Computed values

Ca3Zn3S5Se (P3m1, #156) by GGA-PBEsol -> hole mass (harmonic mean over directions) 0.416 m_e
CdGeIn4O8 (R3m, #160) by r²SCAN -> static permittivity 18.6
LaAlTe2 (Pm, #6), -3.6% strain applied along the [001] axis by HSE -> lowest optical phonon at the zone centre (negative if imaginary) 75.76 cm⁻¹
Nb2Cr3Mo (R-3m, #166) by PET-OMat-S (machine-learned potential) -> lowest optical phonon at the zone centre (negative if imaginary) 151.8 cm⁻¹
TaCr2Mn (F-43m, #216) by r²SCAN -> lowest optical phonon at the zone centre (negative if imaginary) 228.5 cm⁻¹
Sc2MnAgC (P4/mmm) by r2SCAN+rVV10 -> density of states within about 0.4 eV of the Fermi level 0.473 states/eV per atom, largest spin moment on one atom 3.076 μB
ordered Mg0.5Zn0.5O (P6_3mc, #186) by TPSSh -> calculated smallest direct gap 2.672 eV [observed: Mg0.5Zn0.5O (alloy, P63mc): band gap = 4.5 eV (film)]
Cs2NaAlBr6 (Fm-3m, #225) by PET-OMat-S (machine-learned potential) -> bulk modulus 16 GPa